r2SCAN meta-GGA predicts that tetragonal Ca2NbO4 (space group I4/mmm) (remark: without LO-TO splitting) has a highest zone-center phonon frequency of 684 cm-1.
r2SCAN meta-GGA gives ε-Fe (+1.5% (11-20) biaxial strain) (remark: without LO-TO splitting) a highest zone-center phonon frequency of 309 cm-1.
HSE06+D3 predicts that TeS2 (space group R-3m) (-3% biaxial strain in the (0001) plane) (remark: without LO-TO splitting) has a highest zone-center phonon frequency of 335 cm-1.
r2SCAN meta-GGA gives tetragonal MgTaPt2 (space group P4/mmm) (remark: without LO-TO splitting) a highest zone-center phonon frequency of 293 cm-1.
r2SCAN meta-GGA predicts that trigonal CsScGeBr6 (space group P312) (sheared by +3% between the [11-20] and [0001] axes) (remark: without LO-TO splitting) has a highest zone-center phonon frequency of 253 cm-1.
DFT (PBEsol) gives monoclinic Cd2Si2PSb3 (space group C2) (remark: without LO-TO splitting) a highest zone-center phonon frequency of 428 cm-1.
r2SCAN+D3(BJ)-ATM predicts that NbSbP2O10 (space group P4mm) (+1.6% biaxial strain in the (001) plane) (remark: without LO-TO splitting) has a highest zone-center phonon frequency of 1135 cm-1.
DFT (PBEsol) gives hexagonal LiBa2CuAs2 (space group P-6m2) (remark: without LO-TO splitting) a highest zone-center phonon frequency of 393 cm-1.
DFT (PBEsol) predicts that monoclinic In8SnPb (space group C2/m) ((010) biaxial strain, ε∥ = -2.4%, ε⊥ = 0) (remark: without LO-TO splitting) has a highest zone-center phonon frequency of 127 cm-1.
r2SCAN meta-GGA predicts that orthorhombic In4AuSb5 (space group Imm2) (remark: without LO-TO splitting) has a highest zone-center phonon frequency of 171 cm-1.
r2SCAN meta-GGA predicts that Sr2GeO4 (space group I4/mmm) (+1.5% biaxial strain in the (001) plane) (remark: without LO-TO splitting) has a highest zone-center phonon frequency of 584 cm-1.
PET-OMat-S (machine-learned potential) gives tetragonal HgWO4 (space group I4_1/a) (remark: without LO-TO splitting) a highest zone-center phonon frequency of 828 cm-1. Experimentally, HgWO4 (C2/c) has a highest zone-centre phonon of 924 cm⁻¹ (powder, Raman scattering at ambient pressure).
optB88-vdW predicts that BiSbTe2Br2 (space group Pm) (on the lattice of BiSbTe2I2) (remark: without LO-TO splitting) has a highest zone-center phonon frequency of 162 cm-1.
r2SCAN meta-GGA predicts that triclinic BaCu2GeS3Se (space group P1) (remark: without LO-TO splitting) has a highest zone-center phonon frequency of 383 cm-1.
PET-OMat-S (machine-learned potential) gives rhombohedral CsRbK2ZnSb2 (space group R3m) (with the lattice vectors of CsRbK2ZnAs2) (remark: without LO-TO splitting) a highest zone-center phonon frequency of 308 cm-1.
r2SCAN meta-GGA predicts that orthorhombic TiSi (space group Cmcm) (remark: without LO-TO splitting) has a highest zone-center phonon frequency of 461 cm-1.